Computed values

scheelite-type sodium technetate(VII); DFT-r2SCAN; calculated minimum vertical gap between the valence and conduction bands: 3.19 eV
sodium technetium iodide (Na2TcI6) (space group P-31m); r2SCAN+rVV10; calculated minimum vertical gap between the valence and conduction bands: 1.34 eV
RbTa(PO4)2 (space group C2/m); DFT-HSE06; calculated minimum vertical gap between the valence and conduction bands: 5.20 eV
cesium iron sulfide (Cs3FeS3) (space group R3m); DFT-r2SCAN; calculated minimum vertical gap between the valence and conduction bands: 0.84 eV
Li4SiS4 (lithium orthothiosilicate) (space group Pnma); DFT-HSE06; calculated minimum vertical gap between the valence and conduction bands: 4.44 eV
K2Ba(O2)2 (space group Ibam); DFT-HSE06; calculated minimum vertical gap between the valence and conduction bands: 4.73 eV
bismuth manganese fluoride (BiMnF8) (space group C2/m); r2SCAN+U; calculated minimum vertical gap between the valence and conduction bands: 1.27 eV
zinc nickel oxide (ZnNiO2) (space group I41/amd); DFT-HSE06; calculated minimum vertical gap between the valence and conduction bands: 3.46 eV
cesium thorium fluoride (Cs2ThF6) (space group P-3); DFT-HSE06; calculated minimum vertical gap between the valence and conduction bands: 8.53 eV; ρ_calc: 4.80 g/cm3
lithium chromium oxide (Li3Cr2O5) (space group P1); r2SCAN+U; calculated minimum vertical gap between the valence and conduction bands: 0.46 eV
manganese iron scandium oxide (MnFeSc2O6) (space group P21/c); DFT-r2SCAN; calculated minimum vertical gap between the valence and conduction bands: 0.62 eV
cesium thallium fluoride (Cs2TlF5) (space group P4/mmm); DFT-HSE06; calculated minimum vertical gap between the valence and conduction bands: 5.04 eV
ScNiAs (space group F-43m); DFT-HSE06; calculated minimum vertical gap between the valence and conduction bands: 1.63 eV
Tl5Te2Cl (space group I4/mcm); DFT-HSE06; calculated minimum vertical gap between the valence and conduction bands: 0.45 eV
montroseite vanadium(III) oxyhydroxide; DFT-HSE06; calculated minimum vertical gap between the valence and conduction bands: 2.42 eV
Cs3InH6 (space group I4/m); DFT-r2SCAN; calculated minimum vertical gap between the valence and conduction bands: 2.57 eV
NaGeCl3 (space group P63); DFT-HSE06; calculated minimum vertical gap between the valence and conduction bands: 4.42 eV
ScAl(BO3)2 (space group P312); DFT-r2SCAN; calculated minimum vertical gap between the valence and conduction bands: 5.05 eV
PtGeTe (space group P213); r2SCAN+rVV10; calculated minimum vertical gap between the valence and conduction bands: 0.75 eV
CsNa2Bi intermetallic (space group Fm-3m); DFT-HSE06; calculated minimum vertical gap between the valence and conduction bands: 0.63 eV
AgCuS (copper silver sulfide) (space group Cmcm); DFT-HSE06; calculated minimum vertical gap between the valence and conduction bands: 1.97 eV [measured: AgCuS (room-temperature orthorhombic (beta), Cmc21): band gap = 1.25 eV (powder, 300 K, diffuse reflectance)]
AlSb (aluminium antimonide) (space group R-3m); DFT-PBE; calculated minimum vertical gap between the valence and conduction bands: 0.76 eV [measured: AlSb (F-43m): smallest direct gap = 2.22 eV (300 K)]
PaCl4F (space group P-1); DFT-HSE06; calculated minimum vertical gap between the valence and conduction bands: 3.96 eV
potassium platinum sulfide (K2PtS2) (space group Immm); DFT-r2SCAN; calculated minimum vertical gap between the valence and conduction bands: 2.13 eV